First-principles data

| Formula | Symmetry | Case | lab value | Theory | Volume per atom [A^3/atom] |
|---|---|---|---|---|---|
| LiCuF4 | P21212 | - | - | DFT-r2SCAN | 10.1 |
| GdAl₂ | No. 191 | - | - | DFT-PBE | 21.5 |
| Sc₃Zr₂Sn₃ | No. 193 | - | - | DFT-r2SCAN | 23.3 |
| La₃Au₃Bi₄ | No. 220 | - | - | r²SCAN+rVV10 | 27.6 |
| Na3La3Mo20S46 | P1 | - | - | r²SCAN+rVV10 | 19.3 |
| Ti₄C₃N | No. 221 | - | - | DFT-r2SCAN | 9.9 |
| CeB5 | P4/mmm | - | - | DFT-PBE | 11.1 |
| Ca₂Cu₁₅Ag₂ | No. 166 | - | - | DFT-r2SCAN | 14.1 |
| InAlF₄ | No. 40 | - | - | DFT-PBE | 27.4 |
| RbReF₅ | No. 12 | - | - | DFT-r2SCAN | 15.9 |
| LiInW2O8 | C2/c | - | volume 11.47 Å³/atom (293 K, diffraction) | r²SCANh | 11.4 |
| NbV3O6 | R-3 | - | - | r²SCAN+U | 10.8 |
| CH₃NCl₅ | No. 164 | - | - | r²SCAN+D4 | 21.1 |
| SrLaO₂Cl | No. 63 | - | - | r²SCAN+rVV10 | 21.2 |
| NiAs-type IrSb | - | - | - | DFT-r2SCAN | 19.5 |
| YB₂C₂ | No. 127 | - | - | DFT-r2SCAN | 10.2 |
| LiAg₂VO₄ | No. 7 | - | - | DFT-r2SCAN | 13.2 |
| LiMn₄O₈ | No. 8 | - | LiMn4O8 (P213): volume 10.42 Å³/atom (293 K, diffraction) | r²SCAN+U | 10.5 |
| Fe₄Rh₃Ir | No. 229 | - | - | DFT-r2SCAN | 13.4 |
| Cs₃TlPoS | No. 2 | - | - | optB86b-vdW | 42.9 |
| AgCoCl₄ | No. 2 | - | - | r²SCAN+rVV10 | 20.2 |
| CuF₆ | No. 148 | - | - | DFT-r2SCAN | 12.3 |
| Sr₃(SO₄)₂(TeO₃) | No. 1 | - | - | DFT-r2SCAN | 18.5 |
| Cs₂VAsO₅ | No. 28 | - | - | DFT-r2SCAN | 21.5 |
| MnTiO₄ | No. 109 | - | - | DFT-PBE | 10.0 |
| TaNiBe₂B₂ | No. 65 | - | - | DFT-r2SCAN | 8.8 |
| NiIrGe | No. 62 | non-spin-polarized | - | DFT-r2SCAN | 12.9 |
| Nb₅Ge₃B | No. 193 | - | - | DFT-r2SCAN | 15.4 |
| Hf(SeO₃)₂ | No. 14 | - | - | DFT-HSE06 | 16.3 |
| NdTcB2O8 | P-1 | no spin | - | r²SCAN+rVV10 | 13.8 |
| BaCaCl₄ | No. 26 | - | - | r²SCAN+rVV10 | 26.0 |
| RbSbO₃ | No. 148 | - | - | DFT-r2SCAN | 16.6 |